Task: estimate the r2SCAN result for Li3MnNi4O8 [C2/m].
Answer: largest atomic spin magnetic moment 2.910 μB

Experimentally, CrInO3 (Pnma) has an ordered moment of 2.5 μB (for Cr, at 1.5 K, by neutron diffraction, on a polycrystal).
Task: estimate the vdW-DF2 result for CrInO3 [R3c] ((10-10) in-plane biaxial strain of +2%).
Answer: largest atomic spin magnetic moment 2.826 μB

Q: What does PBE give for ZnIr5Mn2P2 [Pbam]?
A: The largest atomic spin magnetic moment is 3.870 μB.

Q: What does r2SCAN give for MnFe2Cs5O6 [I-42d]?
A: The largest atomic spin magnetic moment is 4.170 μB.

Q: What does WC give for PtFeGe2 [P21] (ε_biax = +2.4% in the (001) plane, all other strains zero)?
A: The largest atomic spin magnetic moment is 1.743 μB.

Q: What does PBE give for Ti3FeAl2B [Fd-3m]?
A: The largest atomic spin magnetic moment is 0.000 μB.

Q: What does PBE give for Mn3Zr2P3 [Ama2]?
A: The largest atomic spin magnetic moment is 2.810 μB.

Task: estimate the r2SCAN result for FeMnCd2F10 [P21/c].
Answer: largest atomic spin magnetic moment 4.280 μB

Q: What does HSEsol give for cubic lanthanum cobaltate [Pm-3m] (at a pressure of 7.5 GPa) (remark: doubtful)?
A: The largest atomic spin magnetic moment is 0.006 μB.

In the lab, unstrained K2NiF4 (K2NiF4 type, I4/mmm) shows an ordered moment of 2 μB (for Ni).
Q: What does PBE give for layered perovskite dipotassium nickel tetrafluoride ([100]–[001] shear strain: +3%)?
A: The largest atomic spin magnetic moment is 1.593 μB, the strain energy is 0.765 meV/atom and the tangential stress is 0.522 GPa.

Task: estimate the PBEsol result for VTaO4 [P-4m2] (at 3 GPa).
Answer: largest atomic spin magnetic moment 1.829 μB

Task: estimate the PBE+U result for Li-aegirine (FeLiSi2O6) [C2/c].
Answer: largest atomic spin magnetic moment 4.340 μB

Task: estimate the mBJ result for FeKTe2 [C2/c] ((010) in-plane biaxial strain of +3%).
Answer: largest atomic spin magnetic moment 3.298 μB

Measurements on unstrained CoBaSO (orthorhombic, BaZnSO type, Cmcm) find an ordered moment of 3.017 μB (single crystal, for Co, 100 K, neutron Laue diffraction refinement).
Q: What does PBEsol+U give for CoBaSO [Cmcm] ((100) in-plane biaxial strain of +1%)?
A: The largest atomic spin magnetic moment is 2.617 μB.

Q: What does r2SCAN give for SbMnSe3 [C2/m]?
A: The largest atomic spin magnetic moment is 3.275 μB.

Q: What does PBE give for MnScB4 [Pbam]?
A: The largest atomic spin magnetic moment is 0.890 μB.

Q: What does HSE06+D3(BJ)-ATM give for Al2CuHgO4 [P-6m2]?
A: The largest atomic spin magnetic moment is 0.319 μB.

Q: What does PBEsol give for a nanosheet of FeMnP2S6?
A: The largest atomic spin magnetic moment is 3.979 μB.

Task: estimate the r2SCAN result for Ni3KCs2F9 [P63/mmc].
Answer: largest atomic spin magnetic moment 1.740 μB

Q: What does PBEsol give for vanadium(IV) oxide [Pnma] ([100]–[001] shear strain: +1.8%)?
A: The largest atomic spin magnetic moment is 1.029 μB, the strain energy is 0.446 meV/atom and the tangential stress is 0.517 GPa.

Q: What does PBE+U give for Mn2VMoO8 [C2/m]?
A: The largest atomic spin magnetic moment is 4.410 μB.

Task: estimate the PBEsol result for NiV2O6 [P-1] (+1% uniaxial strain along [001]).
Answer: largest atomic spin magnetic moment 1.380 μB, strain energy 0.495 meV/atom and tension-positive uniaxial stress 1.476 GPa

Task: estimate the PBE+U result for LiNiVO4 [Cmcm] (+1.8% shear strain between [010] and [100]).
Answer: largest atomic spin magnetic moment 1.754 μB

Q: What does r2SCAN give for FeSb2F12 [I-42d]?
A: The largest atomic spin magnetic moment is 3.740 μB.

Q: What does HSE06 give for a nanosheet of chromium thiobromide (+1.2% in-plane uniaxial strain perpendicular to the shortest lattice vector)?
A: The largest atomic spin magnetic moment is 2.878 μB.

Q: What does r2SCAN give for Cr2SeO6 [P42/mnm]?
A: The largest atomic spin magnetic moment is 2.750 μB.

Task: estimate the PW91 result for NiNaKF4 [I4mm] (uniaxial [110] strain of +1%).
Answer: largest atomic spin magnetic moment 1.689 μB

Task: estimate the PBE result for AlFeY2O6 [P4/mmm] (remark: doubtful).
Answer: largest atomic spin magnetic moment 2.018 μB

Q: What does PBEsol give for a nanosheet of NiO8I2?
A: The largest atomic spin magnetic moment is 1.426 μB.

Task: estimate the LDA result for AlCo2Mo [P4/mmm] (remark: doubtful).
Answer: largest atomic spin magnetic moment 0.000 μB

Task: estimate the r2SCAN result for TiNiNaO4 [Imma].
Answer: largest atomic spin magnetic moment 0.990 μB

Task: estimate the AM05 result for CuCo6W3Nb3 [Cm] (remark: doubtful: the run may have ended in a false, metastable or unconverged electronic or spin state).
Answer: largest atomic spin magnetic moment 0.010 μB